First-principles data

[mBEEF] tetragonal Ni4Au5 (I4/mmm, No. 139): electronic DOS in a window of about ±0.2 eV centered on the Fermi energy = 0.669 states/eV per atom, maximum atom-resolved spin moment = 0.796 Bohr magnetons
[r2SCAN] ZrMo2CrN4 (P3m1): calculated bandgap = 0.00 eV
[LDA] tetragonal TaTiW2 (P4_2/mmc, No. 131) (remark: doubtful: it includes the strain energy of another functional's geometry): E_f = -0.01 eV/atom
[rMS-RPBEl] NbCo4Ge3 (I4/mmm) (remark: doubtful: it includes the strain energy of another functional's geometry): E_f = -0.19 eV/atom
[r2SCAN] Zn4InPbSi2As8 (Amm2), +1% uniaxial strain along [010]: maximum first-shell bond length around indium = 2.646 Å, mean lateral strain ε_lat = -0.308 %
[HSE06] La2YScO6 (P21/c), -0.8% biaxial strain in the (001) plane: maximum first-shell bond length around yttrium = 2.270 Å, strain along the (001) plane normal = 0.815 %
[HSE06] Rh4Sb4SeS3 (R3): a = 8.597 Å, c = 10.44 Å, crystallographic density Dx = 8.008 g cm⁻³, average nearest-neighbour interatomic distance = 2.478 Å, shortest Sb–X distance (X in the first shell) = 2.494 Å, maximum first-shell bond length around antimony = 2.590 Å
[r2SCAN] In5GaAlN7 (R3m), -1% uniaxial strain along [0001] (remark: doubtful): hole eff. mass (directional harmonic avg.) = 0.675 m₀
[r2SCAN] CdHgS2 (Cm): volume = 25.7 Å^3/atom
[HISS] orthorhombic CTe2 (Pbcn, No. 60), at 2 GPa: calculated direct gap Eg,dir = 0.891 eV
[HSE06] Ba6Bi3N2 (I4/mmm), -1% uniaxial strain along [110] (remark: doubtful: it relaxed to a cell whose proportions differ from the given one's by over 8%): electronic DOS in a window of about ±0.4 eV centered on the Fermi energy = 0.642 states/eV per atom, E_strained − E_unstrained = 0.649 meV per atom, applied uniaxial stress (σ > 0 for tension) = -0.382 GPa
[r2SCAN] tetragonal Sr2IrPtSi2 (P-4m2, No. 115): a = 4.041 Å, c = 9.049 Å, crystallographic density Dx = 6.951 g cm⁻³, average nearest-neighbour interatomic distance = 2.684 Å, shortest Sr–X distance (X in the first shell) = 3.200 Å, maximum first-shell bond length around strontium = 3.440 Å
[HSE06] PbGe3Te4 (R3m), at 1 GPa: calculated bandgap = 0.83 eV
[SevenNet-0 (machine-learned potential)] tetragonal BeNa2F4 (I-42m, No. 121): volume = 13.4 Å^3/atom [experiment: BeNa2F4 (P21/c): volume = 12.51 Å³/atom (diffraction)]
[HSE06] AgCd2AlS4 (C2): calculated bandgap = 2.40 eV
[r2SCAN] tetragonal Ni5FeCo4 (P4/mmm, No. 123): E_f = 0.07 eV/atom
[r2SCAN+rVV10] Ge2Sb4SeTe7 (Pm), +2.25% shear strain between [010] and [001]: E_strained − E_unstrained = 0.833 meV per atom, shear stress τ = 0.376 GPa
[HSE12] orthorhombic PtSn4 (Ccce, No. 68), +0.5% uniaxial strain along [100]: volume = 23.5 Å^3/atom [experiment: unstrained PtSn4 (Ccce): volume = 23.39 Å³/atom (diffraction)]
[HSE06] orthorhombic TiHf2VO8 (C222, No. 21) (remark: doubtful): calculated bandgap = 1.86 eV
[PBEsol] tetragonal Ta3Cr2 (I4/mmm, No. 139): electronic DOS in a window of about ±0.2 eV centered on the Fermi energy = 1.125 states/eV per atom
[LDA] rhombohedral LaScRu2O6 (R3, No. 146) (remark: doubtful: it includes the strain energy of another functional's geometry): E_f = -2.35 eV/atom
[MVS] Rh2Co3 (I4/mmm): electronic DOS in a window of about ±0.2 eV centered on the Fermi energy = 1.096 states/eV per atom, spin polarization near EF = -48.60 %, maximum atom-resolved spin moment = 2.019 Bohr magnetons
[HSE06] tetragonal WP (I4_1md, No. 109): volume = 14.3 Å^3/atom [experiment: WP (Pnma): volume = 14.39 Å³/atom (diffraction)]
[PBEsol] orthorhombic WCo (Pmma, No. 51): volume = 12.7 Å^3/atom